Simulation summary

r2SCAN run on hexagonal Na2CO3 finished: formation energy from the elements = -1.85 eV per atom; vs expt.: Na2CO3 (C2/m): formation enthalpy = -1130.7 kJ/mol (298.15 K)
r2SCAN run on CsCl-type FeSi finished: minimum site-exchange energy of two unlike atoms = 3.96 eV
r2SCAN run on LaAlSi2(10-13) slab (P-3m1) finished: workfunction = 3.94 eV
r2SCAN run on Fe2MoAl (Fm-3m) finished: maximum local magnetic moment = 2.23 μB, magnetization = 0.00 T, magnitude of the spin polarization at the Fermi level = 0.00 %, min(E_non-FM) − E_FM = -266 meV per magnetic atom
r2SCAN, against HSE06's band edges run on spinel CuAl5S8, phosphorus on the sulfur site (PS) finished: ionization energy of the deepest defect level, measured from the nearer band edge = 0.41 eV, depth of the impurity acceptor level above the top of the valence band = 0.41 eV
r2SCAN run on ZrTiZnN (P63mc), (0001) surface, slab: large finished: r²SCAN adsorption energy of H = -1.48 eV, adsorption energy of OH calculated with the r²SCAN functional = -2.822 eV, E_ads(H) − E_ads(OH) (r²SCAN) = 1.34 eV
r2SCAN run on ZrNb3In2C2 (P3m1) finished: formation energy from the elements = -0.60 eV per atom
HSE06 run on AgAl31O48 (R3) finished: theoretical bandgap energy = 2.41 eV
HSE06 run on AlGeO3 (P-31m) finished: theoretical bandgap energy = 5.04 eV
r2SCAN run on L12 Ni3Ge(1 1 1) slab (Pm-3m) finished: workfunction = 4.91 eV
r2SCAN run on Pd7Ga3 (C2/m) finished: average volume per atom = 14.7 Å3/atom
r2SCAN run on Sr2Rh (Fm-3m), (111) surface finished: r²SCAN adsorption energy of H = -0.88 eV, adsorption energy of CO calculated with the r²SCAN functional = -2.62 eV, E_ads(H) − E_ads(CO) (r²SCAN) = 1.74 eV
PBEsol ΔSCF, scaled to measurement run on Rb2Ba3I8 (C2/m) finished: estimated lowest 4f→5d absorption energy of Ce³⁺ = 3.35 eV
r2SCAN run on LaRhGe (I41md), no spin finished: calculated density = 7.69 g/cm³, cohesion energy = 5.38 eV per atom, density of states at the Fermi level = 0.549 per eV per atom
r2SCAN run on Sc3SiTe2(1 0 -1) slab (C2/m) finished: workfunction = 3.67 eV
r2SCAN+rVV10 run on elpasolite Cs2NaLaBr6 (Fm-3m) finished: net magnetization = 0.00 μ_B/atom